First-principles data

We ran r²SCAN on VAu [Pmma] and found that its Poisson's ratio (Hill) is 0.387, its speed of sound (longitudinal, polycrystalline) is 4.336 km/s, its S-wave velocity of the polycrystalline material is 1.864 km/s and its Debye characteristic temperature from elastic data is 253.7 K.
When rock-salt strontium selenide [Fm-3m] is calculated with r²SCAN, the Poisson's ratio (Hill) is 0.227, the speed of sound (longitudinal, polycrystalline) is 4.351 km/s, the S-wave velocity of the polycrystalline material is 2.585 km/s and the Debye characteristic temperature from elastic data is 271.5 K.
When half-Heusler YNiBi [F-43m] is calculated with PBEsol, the Poisson's ratio (Hill) is 0.246, the speed of sound (longitudinal, polycrystalline) is 4.250 km/s, the S-wave velocity of the polycrystalline material is 2.465 km/s and the Debye characteristic temperature from elastic data is 291.8 K.
When MnZn6CoN2 [I4/mmm] is calculated with PBEsol (remark: doubtful), the Poisson's ratio (Hill) is 0.390.
We ran r²SCAN on Mo3Ir [Pm-3n] and found that its Poisson's ratio (Hill) is 0.326, its speed of sound (longitudinal, polycrystalline) is 5.952 km/s, its S-wave velocity of the polycrystalline material is 3.023 km/s and its Debye characteristic temperature from elastic data is 405.5 K. When Mo3Ir (Pm-3n) is measured, the Debye temperature is 452 K (A15).
We ran PBEsol on Ta3W5 [Im-3m] and found that its Poisson's ratio (Hill) is 0.317, its speed of sound (longitudinal, polycrystalline) is 4.843 km/s, its S-wave velocity of the polycrystalline material is 2.506 km/s and its Debye characteristic temperature from elastic data is 329.6 K.
When Sc2Rh6B [Fm-3m] is calculated with PBEsol, the Poisson's ratio (Hill) is 0.297, the speed of sound (longitudinal, polycrystalline) is 6.110 km/s, the S-wave velocity of the polycrystalline material is 3.282 km/s and the Debye characteristic temperature from elastic data is 455.0 K.
We ran LDA on HfRuIrGa [F-43m] and found that its Poisson's ratio (Hill) is 0.305, its speed of sound (longitudinal, polycrystalline) is 5.136 km/s, its S-wave velocity of the polycrystalline material is 2.723 km/s and its Debye characteristic temperature from elastic data is 369.4 K.
When ordered Ba0.5Sr0.5ZnSi0.5Ge0.5 [P3m1] is calculated with PBEsol, the Poisson's ratio (Hill) is 0.212, the speed of sound (longitudinal, polycrystalline) is 4.407 km/s, the S-wave velocity of the polycrystalline material is 2.664 km/s and the Debye characteristic temperature from elastic data is 300.6 K.
When VMnIrPt [Pmmm] is calculated with r²SCAN (remark: doubtful), the Poisson's ratio (Hill) is 0.266, the speed of sound (longitudinal, polycrystalline) is 4.905 km/s, the S-wave velocity of the polycrystalline material is 2.769 km/s and the Debye characteristic temperature from elastic data is 379.9 K.
We ran r²SCAN on CoRh2Zn [P4/mmm] and found that its Poisson's ratio (Hill) is 0.311, its speed of sound (longitudinal, polycrystalline) is 5.629 km/s, its S-wave velocity of the polycrystalline material is 2.950 km/s and its Debye characteristic temperature from elastic data is 415.9 K.
We ran PBEsol on Nb6WAl [Pm-3] and found that its Poisson's ratio (Hill) is 0.326, its speed of sound (longitudinal, polycrystalline) is 5.616 km/s, its S-wave velocity of the polycrystalline material is 2.854 km/s and its Debye characteristic temperature from elastic data is 369.5 K.
When zinc-blende CdSe [F-43m] is calculated with r²SCAN, the Poisson's ratio (Hill) is 0.367, the speed of sound (longitudinal, polycrystalline) is 3.628 km/s, the S-wave velocity of the polycrystalline material is 1.662 km/s and the Debye characteristic temperature from elastic data is 181.7 K. Measurements on CdSe (P63mc) find a Poisson's ratio of 0.38 (polycrystal, 295 K, from pulse-echo speeds of sound), a longitudinal speed of sound of 3.63 km/s, a transverse speed of sound of 1.54 km/s (300 K) and a Debye temperature of 181 K.
We ran PBEsol on Zr6AuSn [Pm-3] and found that its Poisson's ratio (Hill) is 0.272, its speed of sound (longitudinal, polycrystalline) is 4.900 km/s, its S-wave velocity of the polycrystalline material is 2.740 km/s and its Debye characteristic temperature from elastic data is 330.3 K.
When Bi2Pt [Fm-3m] is calculated with r²SCAN, the Poisson's ratio (Hill) is 0.379, the speed of sound (longitudinal, polycrystalline) is 3.146 km/s, the S-wave velocity of the polycrystalline material is 1.390 km/s and the Debye characteristic temperature from elastic data is 156.9 K. In the lab, Bi2Pt (cubic beta phase, Pa-3) shows a Debye temperature of 199 K (single crystal, calorimetric, relaxation calorimetry).
When Rh6CuNiAl4 [I4/mmm] is calculated with PBEsol, the Poisson's ratio (Hill) is 0.297, the speed of sound (longitudinal, polycrystalline) is 6.227 km/s, the S-wave velocity of the polycrystalline material is 3.343 km/s and the Debye characteristic temperature from elastic data is 474.2 K.
We ran PBEsol on Sr2AgCu [R3m] and found that its Poisson's ratio (Hill) is 0.309, its speed of sound (longitudinal, polycrystalline) is 2.905 km/s, its S-wave velocity of the polycrystalline material is 1.526 km/s and its Debye characteristic temperature from elastic data is 159.1 K.
When Pt6ZnSb [Fm-3m] is calculated with SG4, the Poisson's ratio (Hill) is 0.366, the speed of sound (longitudinal, polycrystalline) is 4.274 km/s, the S-wave velocity of the polycrystalline material is 1.966 km/s and the Debye characteristic temperature from elastic data is 265.5 K.
When ordered KTa0.75Nb0.25O3 [Im-3m] is calculated with PBEsol, the Poisson's ratio (Hill) is 0.239, the speed of sound (longitudinal, polycrystalline) is 7.556 km/s, the S-wave velocity of the polycrystalline material is 4.427 km/s and the Debye characteristic temperature from elastic data is 627.0 K.
We ran PBEsol on Zr6PtIn [Pm-3] and found that its Poisson's ratio (Hill) is 0.332, its speed of sound (longitudinal, polycrystalline) is 4.604 km/s, its S-wave velocity of the polycrystalline material is 2.309 km/s and its Debye characteristic temperature from elastic data is 281.9 K.
When ScZr3O [Pm-3m] is calculated with r²SCAN, the Poisson's ratio (Hill) is 0.280, the speed of sound (longitudinal, polycrystalline) is 5.862 km/s, the S-wave velocity of the polycrystalline material is 3.242 km/s and the Debye characteristic temperature from elastic data is 403.8 K.
When Lu2MnNi3Ge4 [C222] is calculated with r²SCAN, the Poisson's ratio (Hill) is 0.296, the speed of sound (longitudinal, polycrystalline) is 4.890 km/s, the S-wave velocity of the polycrystalline material is 2.632 km/s and the Debye characteristic temperature from elastic data is 351.2 K.
We ran PBEsol on TiNb6In [Pm-3] and found that its Poisson's ratio (Hill) is 0.346, its speed of sound (longitudinal, polycrystalline) is 5.418 km/s, its S-wave velocity of the polycrystalline material is 2.627 km/s and its Debye characteristic temperature from elastic data is 336.4 K.
When Ba2SnBiO6 [Fm-3m] is calculated with PBEsol, the Poisson's ratio (Hill) is 0.261, the speed of sound (longitudinal, polycrystalline) is 5.550 km/s, the S-wave velocity of the polycrystalline material is 3.157 km/s and the Debye characteristic temperature from elastic data is 420.8 K.